Calculated properties

With DFT-LDA, we obtain for Hg4SeTe2S in Pm an average volume per atom of 30 Å^3/atom.

With MACE-MPA-0 (machine-learned potential), we obtain for Cu6In3AlGa2O12 in P-31m an average volume per atom of 13 Å^3/atom.

With MACE-MPA-0 (machine-learned potential), we obtain for TiVO4 in I-4m2 an average volume per atom of 12 Å^3/atom.

With SevenNet-l3i5 (machine-learned potential), we obtain for MgHg3Te4 in I-42m an average volume per atom of 36 Å^3/atom.

With r2SCAN meta-GGA, we obtain for NbP in I41md an average volume per atom of 16 Å^3/atom.

Calculations on L12 MnNi3 with MACE-MPA-0 (machine-learned potential) yield an average volume per atom of 11 Å^3/atom. Experiment gives it a volume of 11.60 Å³/atom (diffraction).

Calculations on HfIrSi2 in Pmn21 with SevenNet-0 (machine-learned potential) yield an average volume per atom of 15 Å^3/atom.

With DFT (PBEsol), we obtain for ZnCdC2O6 in R-3 an average volume per atom of 10 Å^3/atom.